We ran r2SCAN on a neutral In vacancy (V_In) (next to 4 As) in ordered In0.5Al0.5As0.5Sb0.5 [Cm] (32-atom supercell) and found that its theoretical largest energy gap near the Fermi level is 0.746 eV and its theoretical HOMO-LUMO energy gap ΔEHL is 0.000 eV.
When Se substituting for Sb (site 1 of 3) in Ga4AlSb5 [I-4m2] (1 in 15) is calculated with r²SCAN+rVV10, the theoretical largest energy gap near the Fermi level is 0.404 eV and the theoretical HOMO-LUMO energy gap ΔEHL is 0.000 eV. In experiments on Al0.2Ga0.8Sb (alloy, F-43m), the band gap is 0.94 eV (300 K, cast ingot, p-type 8.6e17 to 2.8e18 cm-3, optical).
When an Al-on-Cd substitution (Al_Cd) in ordered Cd0.5Zn0.5O [Cmmm] (substituted fraction x = 1/8) is calculated with r²SCAN+SOC, the theoretical largest energy gap near the Fermi level is 0.590 eV and the theoretical HOMO-LUMO energy gap ΔEHL is 0.000 eV.
We ran HSE06 on a neutral Ga vacancy (V_Ga) (site 4 of 5) in a sheet of InGa5TeSe5 (36-atom supercell) and found that its theoretical largest energy gap near the Fermi level is 1.850 eV, its net spin magnetic moment per cell is 1 Bohr magnetons and its maximum local spin moment is 0.325 Bohr magnetons.
We ran r2SCAN on Ag substituting for Ca in CaAl2O4 [P21/m] (1 in 4) and found that its theoretical largest energy gap near the Fermi level is 3.761 eV and its theoretical HOMO-LUMO energy gap ΔEHL is 0.809 eV.
When Na4AgCuP2 [C2/m] is calculated with r2SCAN, the theoretical largest energy gap near the Fermi level is 0.966 eV and the theoretical HOMO-LUMO energy gap ΔEHL is 0.966 eV.
When ordered Mg0.25Zn0.75S0.25Se0.75 [P3m1] is calculated with r2SCAN, the theoretical largest energy gap near the Fermi level is 2.202 eV and the theoretical HOMO-LUMO energy gap ΔEHL is 2.202 eV.
We ran GW (G0W0@r²SCAN) on neutral interstitial Cd (Cd_i) in ordered Mg0.25Cd0.75Se0.25Te0.75 [R3m] (32-atom supercell) and found that its theoretical largest energy gap near the Fermi level is 0.447 eV and its theoretical HOMO-LUMO energy gap ΔEHL is 0.440 eV.
When an As-on-S substitution (As_S) (next to 2 Cd and 2 Zn) in ordered Cd0.25Zn0.75S [P-4m2] (dopant: As, 12.5%) is calculated with HSE06 (remark: doubtful), the theoretical largest energy gap near the Fermi level is 1.692 eV, the net spin magnetic moment per cell is 0.333 Bohr magnetons and the maximum local spin moment is 0.109 Bohr magnetons. In experiments on Cd0.25Zn0.75S (alloy, P63mc), the band gap is 3.2 eV (film, optical absorption).
When a Mo-on-Ga substitution (Mo_Ga) (4-fold site) in alpha-Ga4GeO8 (dopant: Mo, 8.33%) is calculated with r2SCAN, the theoretical largest energy gap near the Fermi level is 2.768 eV and the theoretical HOMO-LUMO energy gap ΔEHL is 0.055 eV.
When a neutral C vacancy (V_C) (site 1 of 2) in Sc2C3N6 [C2/m] (33-atom supercell) is calculated with M06-2X, the theoretical largest energy gap near the Fermi level is 3.035 eV and the theoretical HOMO-LUMO energy gap ΔEHL is 2.192 eV.
We ran r²SCAN50 on a neutral Zr-on-Ba antisite defect (Zr_Ba) in ordered BaZr0.5Ti0.5O3 [Fm-3m] (30-atom supercell) (remark: doubtful) and found that its theoretical largest energy gap near the Fermi level is 5.125 eV and its theoretical HOMO-LUMO energy gap ΔEHL is 5.125 eV. Experimentally, undoped BaZr0.5Ti0.5O3 (alloy, Pm-3m) has a band gap of 3.3 eV (diffuse reflectance).
We ran HSE06 on a Mg-on-Na substitution (Mg_Na) in NaSrBO3 [P2_1/c] (substituted fraction x = 1/8) and found that its theoretical largest energy gap near the Fermi level is 5.156 eV and its theoretical HOMO-LUMO energy gap ΔEHL is 0.000 eV.
When Mg2Cd4S3Se3 [P3m1] is calculated with HSE06, the theoretical largest energy gap near the Fermi level is 2.046 eV and the theoretical HOMO-LUMO energy gap ΔEHL is 2.046 eV.
When a Na-on-Sn substitution (Na_Sn) in ordered chalcopyrite ZnSnP2 (substituted fraction x = 1/8) is calculated with HSE06, the theoretical largest energy gap near the Fermi level is 1.342 eV and the theoretical HOMO-LUMO energy gap ΔEHL is 0.000 eV. In the lab, undoped ZnSnP2 (I-42d) shows a band gap of 1.66 eV (298 K, direct).
We ran HSE06 on a Cl-on-O substitution (Cl_O) (site 1 of 4) in MgHfTi2O7 [C2] (substituted fraction x = 1/21) and found that its theoretical largest energy gap near the Fermi level is 3.182 eV, its theoretical HOMO-LUMO energy gap ΔEHL is 2.051 eV, its net spin magnetic moment per cell is 1 Bohr magnetons and its maximum local spin moment is 0.675 Bohr magnetons.
We ran HSE06 on Na substituting for K in KHClI [Pm] (1 in 8) and found that its theoretical largest energy gap near the Fermi level is 4.837 eV and its theoretical HOMO-LUMO energy gap ΔEHL is 4.837 eV.
When BaLaNO [Pca21] is calculated with r2SCAN, the theoretical largest energy gap near the Fermi level is 1.403 eV and the theoretical HOMO-LUMO energy gap ΔEHL is 1.403 eV.
We ran HSE06 on β-Co2P2O7 and found that its theoretical largest energy gap near the Fermi level is 4.438 eV, its theoretical HOMO-LUMO energy gap ΔEHL is 4.438 eV and its maximum local spin moment is 2.727 Bohr magnetons.
We ran HSE06 on a Ga-on-Zn substitution (Ga_Zn) in perovskite ZnGeO3 [Pnma] (substituted fraction x = 1/8) and found that its theoretical largest energy gap near the Fermi level is 3.431 eV and its theoretical HOMO-LUMO energy gap ΔEHL is 0.000 eV.
We ran HSE06+D3(BJ) on Cd substituting for Ga in beta-GaS [P63/mmc] (1 in 16) (remark: doubtful: the cell isn't fully relaxed) and found that its theoretical largest energy gap near the Fermi level is 1.589 eV, its theoretical HOMO-LUMO energy gap ΔEHL is 0.000 eV, its net spin magnetic moment per cell is 1 Bohr magnetons and its maximum local spin moment is 0.093 Bohr magnetons. In experiments on undoped GaS (P63/mmc), the band gap is 2.55 eV (derivative of transmittance and reflectance spectra).
When ordered Hf0.5Zr0.25Ti0.25Se2 [P3m1] is calculated with HSE06+D3(BJ), the theoretical largest energy gap near the Fermi level is 0.693 eV and the theoretical HOMO-LUMO energy gap ΔEHL is 0.693 eV.
We ran HSE06 on Sb substituting for Cd (site 1 of 4) in Cd4Hg4S5Te3 [Pm] (1 in 8) and found that its theoretical largest energy gap near the Fermi level is 0.309 eV and its theoretical HOMO-LUMO energy gap ΔEHL is 0.000 eV.
We ran rVV10 on La2PbCl2 [P-3m1] and found that its theoretical largest energy gap near the Fermi level is 0.374 eV and its theoretical HOMO-LUMO energy gap ΔEHL is 0.374 eV.